First-principles data

| compound | symmetry | system | method | calculated E<sub>g</sub> [eV] | lab value |
|---|---|---|---|---|---|
| Sr<sub>2</sub>MnGe<sub>2</sub>OS<sub>6</sub> | P-42<sub>1</sub>m | nonmagnetic calculation | EV93 | 0.0 | Sr2MnGe2OS6 (P-421m): band gap = 3.2 eV (powder, diffuse reflectance) |